{"compound": "Mn3Si", "space_group": "Pmmn", "method": "DFT-PBEsol", "remark": "doubtful", "near-Fermi-level density of states (DOS, window half-width ≈ 0.2 eV) [states/eV per atom]": 0.937, "DOS spin polarization near E_F [%]": -3.05, "maximum spin magnetic moment on a single atom [Bohr magnetons]": 1.816, "experiment": "Mn3Si (Fm-3m): ordered moment 1.72 μB (single crystal, for Mn, single-crystal neutron diffraction)"}
{"compound": "MnSbSe2Br(010)", "space_group": "Pnma", "system": "7.9 Å film", "method": "HISS", "remark": "not the ground state", "magnetic moment per atom [Bohr magnetons per atom]": 1.00}
{"compound": "KAuSe(010)", "space_group": "Cmcm", "system": "4.1 Å film", "method": "HSEsol", "CBM depth below vacuum [eV]": 1.56}
{"compound": "Ti3Pt2PdZn2Al(010)", "space_group": "Amm2", "system": "19.3 Å film", "method": "r²SCAN+SOC", "near-Fermi-level density of states (DOS, window half-width ≈ 0.2 eV) [states/eV per atom]": 0.728}
{"compound": "Sc4FeBi", "space_group": "C2/c", "method": "DFT-PBEsol", "remark": "without LO-TO splitting", "highest phonon wavenumber at q = 0 (without LO–TO splitting) [1/cm]": 277}
{"compound": "Zn3STe2", "space_group": "C222", "system": "Cd substituting for Zn (next to 4 Te), 1 in 12", "method": "r²SCAN+D3(BJ)", "remark": "doubtful: it includes the strain energy of another functional's geometry", "substitutional energy [eV]": 0.19}
{"compound": "Hf4GaSnN2", "space_group": "P-6m2", "system": "Nb_Hf center (site 2 of 2), 1 in 16", "method": "r²SCAN+SOC", "near-Fermi-level density of states (DOS, window half-width ≈ 0.4 eV) [states/eV per atom]": 0.356}
{"compound": "Al2BP2As(100)", "space_group": "I-4m2", "system": "3.6 Å film", "method": "DFT-PBEsol", "ionisation energy [eV]": 5.03}
{"compound": "Ga2Al3N5", "space_group": "I-4m2", "system": "N_Ga (q = 0) center, 50-atom cell", "method": "DFT (LDA)", "remark": "doubtful", "calculated width of the largest electronic gap close to E_F [eV]": 0.857, "experiment": "Al0.6Ga0.4N (alloy, wurtzite, P63mc): band gap 4.72 eV (film, 295 K, optical transmission)"}
{"compound": "AuPO4", "space_group": "C2/c", "system": "Se_O center (site 2 of 2), 4.17% Se", "method": "DFT-PBEsol", "lattice parameter a [Å]": 7.514, "lattice parameter b [Å]": 6.468, "lattice parameter c [Å]": 7.630, "mean nearest-neighbor distance d_NN of the dopant site [Å]": 2.198, "change in average atomic volume [%]": 5.148}
{"compound": "Sr5Ga2Sn", "space_group": "Fmmm", "method": "r²SCAN-L", "near-Fermi-level density of states (DOS, window half-width ≈ 0.4 eV) [states/eV per atom]": 0.790}
{"compound": "ScCo6Ge4Si2(10-11)", "space_group": "P6/mmm", "system": "11.2 Å film", "method": "vdW-DF3-opt2", "remark": "doubtful: it includes the strain energy of another functional's geometry", "surface formation energy [J/m²]": 1.97}
{"compound": "TiTaWAl", "space_group": "F-43m", "method": "EAM (force field)", "shear modulus (VRH average) [GPa]": 46.02, "E_VRH [GPa]": 125.6, "elastic constant C11 [GPa]": 186.5, "elastic constant C12 [GPa]": 137.9, "elastic constant C44 [GPa]": 70.49, "ν (Hill average)": 0.364}
{"compound": "Ba2Ag4Ga3Al", "space_group": "C222", "method": "DFT-HSE06", "remark": "doubtful: the cells may differ in a second way, such as a distortion that only some of them made, so their differences needn't come from the stated change", "near-Fermi-level density of states (DOS, window half-width ≈ 0.4 eV) [states/eV per atom]": 0.512}
{"compound": "K2NiTe2", "space_group": "C2/m", "method": "DFT-r2SCAN", "average electron effective mass [m₀]": 0.54}
{"compound": "Y2ScAlN4", "space_group": "I-4", "system": "O_N center, 25% O", "method": "DFT (LDA)", "remark": "doubtful", "net spin magnetisation per cell [Bohr magnetons]": 0.000, "maximum spin magnetic moment on a single atom [Bohr magnetons]": 0.000}